DFT results

Mo₃NbS₈ (No. 25), -2.4% equibiaxial strain in (010) / r²SCAN+D3(BJ) / a-axis lattice constant: 3.137 Å / lattice parameter b: 12.27 Å / lattice parameter c: 5.437 Å / ρ: 5.056 g/cm³ / mean nearest-neighbour (NN) spacing: 2.395 Å / minimum first-shell coordination distance d_min of S: 2.392 Å
AgNiF4 (Cmmm) / PBE (remark: doubtful) / average DOS within approximately ±0.2 eV of the Fermi level: 0.357 states/eV per atom / spin polarization P close to the Fermi level: 41.87 %
MgCd2O3 (P3m1) / RPBE (remark: doubtful: it includes the strain energy of another functional's geometry) / formation enthalpy: -1.38 eV per atom
antifluorite Na₂Te / LDA / ρ: 3.197 g/cm³ / mean nearest-neighbour (NN) spacing: 3.082 Å / a-axis lattice constant: 7.118 Å / mean distance between the sodium site and the 4 closest atoms: 3.082 Å; vs experiment: density = 2.9 g/cm³, a = 7.314 Å (diffraction)
Co3PdGeSi3 (R3), -3.6% uniaxial strain along [0001] / PBE / a-axis lattice constant: 6.523 Å / lattice parameter c: 7.797 Å / ρ: 7.630 g/cm³ / mean nearest-neighbour (NN) spacing: 2.352 Å / minimum first-shell coordination distance d_min of Si: 2.332 Å / largest Si–ligand distance in the first coordination shell: 2.977 Å
Ge₂SiN₄ (No. 11), -3% equibiaxial strain in (001) / PBE (remark: doubtful) / hole conductivity effective mass (directional harmonic mean): 5.243 m_0 / elastic strain energy: 26.58 meV/atom
Tl3Ga3S2Se4, sheet / PBE+D4 / IP: 5.79 eV
WSeTe, sheet / PBE / mean nearest-neighbour (NN) spacing: 2.617 Å / thickness between the outermost atoms: 3.496 Å / a-axis lattice constant: 3.431 Å / mean distance between the tungsten site and the 6 closest atoms: 2.644 Å
CoGe₂TeO₆ (No. 225) / PBEsol / magnetic moment: 0.30 Bohr magnetons per atom
Al₂Ti (No. 65), applied [010]–[100] shear of +3.6% / PBE / average DOS within approximately ±0.2 eV of the Fermi level: 0.440 states/eV per atom / elastic strain energy: 5.209 meV/atom / tangential stress: 2.918 GPa
SnFe₆LiGe₃ (No. 160), -2.4% equibiaxial strain in (0001) / PBE / volume per atom: 13.3 A^3/atom
Bi₃La (No. 221) / LDA / average DOS within approximately ±0.2 eV of the Fermi level: 0.592 states/eV per atom
HgCdTe₂ (No. 115), at 4 GPa / PBEsol / volume per atom: 31.8 A^3/atom
MnS (No. 36) / PBEsol / a-axis lattice constant: 3.815 Å / lattice parameter b: 6.418 Å / lattice parameter c: 6.322 Å / ρ: 3.733 g/cm³ / mean nearest-neighbour (NN) spacing: 2.315 Å / minimum first-shell coordination distance d_min of S: 2.315 Å; vs experiment: MnS (Fm-3m): density = 4 g/cm³
HfCa₂O₄ (No. 55) / MACE-MPA-0 (machine-learned potential) / volume per atom: 13.4 A^3/atom
Hf2MoNbN4 (P-6m2) / PBEsol / volume per atom: 10.7 A^3/atom